Computed values

With PBEsol+U+SOC, we obtain for VGaF6 (R-3) (+2.25% biaxial strain in the (0001) plane, other dimensions held) a net magnetic moment μ of 0.25 μB per atom. Calculations on Al2TeS2 (Cc) with r2SCAN meta-GGA yield a cell volume per atom of 24.7 Å³/atom. Calculations on Ga (elemental gallium) (Cmcm) with DFT (PBEsol) (remark: without LO-TO splitting) yield a highest phonon wavenumber at q = 0 (without LO–TO splitting) of 193 cm⁻¹. When Ga (Cmce) is measured, the highest zone-centre phonon is 246 cm⁻¹ (Raman scattering). With GW (G0W0 from HSE06), we obtain for KCdTlCl6 (potassium cadmium thallium chloride) (P312) a calculated band-gap energy of 5.22 eV. With r2SCAN meta-GGA, we obtain for ZnHfO3 (zinc hafnium oxide) (R3c) (remark: without LO-TO splitting) a highest phonon wavenumber at q = 0 (without LO–TO splitting) of 758 cm⁻¹. Calculations on 1T-manganese diselenide with rVV10 yield a lowest Γ-point phonon frequency excluding acoustic modes (imaginary reported as negative) of 135.4 cm⁻¹. Calculations on V2Ta3 (R-3m) with DFT (PBEsol) yield a B0 of 201 GPa. Calculations on intermetallic Ta2Nb7 (C2/m) (+2% equibiaxial strain in (100)) with HSE06 hybrid DFT yield a calculated band-gap energy of 0.00 eV. Calculations on full-Heusler Co2FeSi (+0.75% equibiaxial strain in (001)) with DFT (PBEsol) yield a lowest Γ-point phonon frequency excluding acoustic modes (imaginary reported as negative) of 221.5 cm⁻¹. With HSE06 hybrid DFT, we obtain for HfTi2Ga (P4/mmm) (remark: doubtful) an average band velocity magnitude at EF of 4.211 10⁵ m/s. Calculations on GaSb2BP4 (Pm) with MGGAC yield a me* of 0.37 m_e. Calculations on Sr2SnGe2 (strontium tin germanide) (P2/m) with optB88-vdW yield a calculated band-gap energy of 0.00 eV. Calculations on Cu3InRh2O6 (copper indium rhodium oxide) (C2/m) with WC (remark: doubtful) yield a mh* (harmonic average over directions) of 2.144 m_e. Calculations on Ge2SSe (R-3m) with SCAN+rVV10 yield a formation energy from the elements of -0.22 eV atom⁻¹. With BEEF-vdW, we obtain for CaRu2P2 (calcium ruthenium phosphide) (I4/mmm) a cell volume per atom of 16.4 Å³/atom. With HSEsol, we obtain for InBNP (R3m) (at 5 GPa) a calculated band-gap energy of 0.99 eV. Calculations on ScInAlN3 (scandium indium aluminum nitride) (P3m1) ([1-100] axis strained uniaxially by -0.75%) with r2SCAN meta-GGA yield a cell volume per atom of 10.8 Å³/atom. Calculations on Pt3SSe3Te2 (P3m1) with BEEF-vdW yield a cell volume per atom of 24.1 Å³/atom. Calculations on Cd2Pt3Si (cadmium platinum silicide) (R-3m) with HSE06 hybrid DFT yield a lowest Γ-point phonon frequency excluding acoustic modes (imaginary reported as negative) of -43.24 cm⁻¹. With AM05, we obtain for PdPbF6 (palladium lead fluoride) (R-3) a me* of 1.37 m_e. Calculations on intermetallic Ta2W4Mo (R-3m) with r2SCAN meta-GGA yield a formation energy from the elements of -0.13 eV atom⁻¹. With DFT (PBEsol), we obtain for intermetallic FeAg2Cu (P4/mmm) a lowest Γ-point phonon frequency excluding acoustic modes (imaginary reported as negative) of 91.00 cm⁻¹. With r2SCAN meta-GGA, we obtain for Cd5HgZn2S8 (P3m1) a density of 4.976 g/cm³, an average nearest-neighbor distance of 2.472 Å, an a-axis lattice constant of 4.065 Å, a unit cell dimension c of 26.82 Å and a mean bond length between the S site and its 4 nearest neighbours of 2.500 Å. Calculations on LiO (dilithium peroxide) (C2/m) with DFT (PBEsol) yield a lowest Γ-point phonon frequency excluding acoustic modes (imaginary reported as negative) of 216.0 cm⁻¹, a mean κ_lat (T = 300 K) of 11.82 W m-1 K-1 and a lattice thermal conductivity (κxx + κyy + κzz)/3 at room temperature with one isotope per element of 11.91 W m-1 K-1. With DFT (PBEsol), we obtain for La5YO9 (P31m) a formation energy from the elements of -3.48 eV atom⁻¹. With DSH, we obtain for zinc-blende magnesium telluride ([001] axis strained uniaxially by +2.4%) a calculated band-gap energy of 3.65 eV. Experiment gives unstrained MgTe (F-43m) a band gap of 3.5 eV (quoted in the Experimental column of Table 1). Calculations on BaPtSe6 (P-1) with HSE06 hybrid DFT yield a calculated lowest direct bandgap of 1.762 eV and a mh* (harmonic average over directions) of 0.836 m_e. Calculations on VZnAl2 (I-4m2) with PBEsol+DMFT yield a max. long-lived d moment (PM state) of 0.500 μB, a highest instantaneous on-site magnetic moment of the d electrons of 1.981 μB and a quasiparticle mass enhancement of 1.440. Calculations on intermetallic NbRuCo2 (P4/mmm) (cell parameters taken from VRuCo2) with HSE12s yield a net magnetic moment μ of 0.67 μB per atom. With PBEsol on HSE06 bands + spin-orbit coupling, we obtain for zincblende magnesium selenide an orientation-averaged electron mobility at room temperature of 316.6 cm²/(V s), an electron mobility at room temperature averaged over directions in the strained plane of 316.6 cm²/(V s) and a cross-plane electron mobility (normal to the strained plane, 300 K) of 316.6 cm²/(V s). With r2SCAN+D4, we obtain for LiLuC2O6 (R-3) a static dielectric constant κ of 10.4. With r2SCAN meta-GGA, we obtain for KAgF6 (potassium silver fluoride) (R-3m) (pressurized to 1.5 GPa) an a-axis lattice constant of 7.436 Å, a unit cell dimension c of 7.036 Å, a density of 3.858 g/cm³ and an average nearest-neighbor distance of 2.000 Å.